DFT results

Task: estimate the EAM (force field) result for AlCu (R-3m) (-1.2% uniaxial strain along [0001]).
Answer: mean atomic volume 13 Å³ per atom
In experiments on unstrained AlCu (C2/m), the volume is 14.03 Å³/atom (diffraction).

Q: What does optB88-vdW give for Ge5SiN8 (I-4) (remark: doubtful: it includes the strain energy of another functional's geometry)?
A: The formation energy from the elements is -0.2 eV atom⁻¹.

Task: estimate the DFT (LDA) result for CoIrO6Sb2 (P4mm).
Answer: mean atomic volume 11 Å³ per atom

Task: estimate the hybrid DFT (HSE06) result for a sheet of NiFI.
Answer: net magnetization 0.7 Bohr magnetons per atom

Task: estimate the DFT-PBEsol result for InBiS2 (P3m1).
Answer: me* 0.97 m₀

Task: estimate the PBE+D3(BJ) result for bismuth antimonate (BiSbO4) (P21/c) (remark: doubtful: it includes the strain energy of another functional's geometry).
Answer: formation energy from the elements -1.3 eV atom⁻¹

Q: What does GFN1-xTB (tight binding) give for N11Si6Y3 (P4bm) (uniaxial strain ε = -2% along [001])?
A: The computed VBM–CBM gap is 0.5 eV.

Q: What does GW (G0W0 from PBEsol) give for GaN3Sc2 (P-3m1)?
A: The computed VBM–CBM gap is 1.8 eV.

Task: estimate the HSE06@PBE result for Al3CdGaO8Zn (R3m) ((0001) biaxial strain, ε = +1.5%).
Answer: computed minimum direct band gap 4.413 eV

Task: estimate the MACE-MPA-0 (machine-learned potential) result for CCaNSb (R3m) (under 1.5 GPa).
Answer: mean atomic volume 21 Å³ per atom

Task: estimate the DFT-PBEsol result for ordered Ta0.5Nb0.5N (P-6m2) ((0001) biaxial strain, ε = -1.2%).
Answer: strain along the (0001) plane normal 0.458 %

Task: estimate the revPBE result for O8Ta3W (Cmmm) (+3% (001) biaxial strain, out-of-plane dimension fixed).
Answer: computed VBM–CBM gap 0.0 eV

Task: estimate the DFT (r2SCAN) result for ordered PbSe0.5Te0.5 (P4mm) (uniaxial strain ε = +1% along [001]).
Answer: computed minimum direct band gap 0.788 eV
Experimentally, unstrained PbSe0.5Te0.5 (alloy, Fm-3m) has a band gap of 0.3 eV (300 K, optical gap).

Q: What does DFT-PBE give for B2MnNb (Amm2) (FM spin arrangement)?
A: The mean atomic volume is 10 Å³ per atom.

Q: What does DFT-PBE give for KCuZrS3 (Cmcm)?
A: The mean atomic volume is 22 Å³ per atom.

Q: What does DFT-PBEsol give for ordered Ba0.5Ca0.5F2 (R-3m)?
A: The bulk modulus B0 is 71 GPa.

Q: What does PBE+D3(BJ) give for CaGeF4 (P4/nmm)?
A: The me* is 0.78 m₀.

Task: estimate the DFT (LDA) result for CdO2Pb (P4mm).
Answer: mean atomic volume 17 Å³ per atom

Task: estimate the DFT-PBEsol result for ordered W0.25Mo0.75 (P2/m).
Answer: DOS near EF (about ±0.2 eV) 0.568 states/eV per atom and mean Fermi speed 7.177 10⁵ m/s

Task: estimate the SevenNet-0 (machine-learned potential) result for C8Hf4W3Zr (Cm).
Answer: mean atomic volume 12 Å³ per atom

Task: estimate the PET-OMat-S (machine-learned potential) result for ordered Ge2.5Sn0.5N4 (Pm) ((100) biaxial strain, ε = -0.5%).
Answer: energy relative to the unstrained structure 0.572 meV/atom and average in-plane normal stress (+ tensile, − compressive) -1.390 GPa

Q: What does DFT-PBEsol give for ordered Cd0.75Zn0.25S (P-43m) (+1% (001) biaxial strain, out-of-plane dimension fixed) (remark: without LO-TO splitting)?
A: The highest-frequency Γ mode without LO–TO splitting is 289 cm^-1.

Task: estimate the DFT-PBEsol result for ordered Ge0.1Si0.9 (R3m) (uniaxial strain ε = -0.8% along [0001]).
Answer: computed minimum direct band gap 1.254 eV

Task: estimate the hybrid DFT (HSE06) result for MgCdZn2O4 (P3m1).
Answer: computed minimum direct band gap 1.875 eV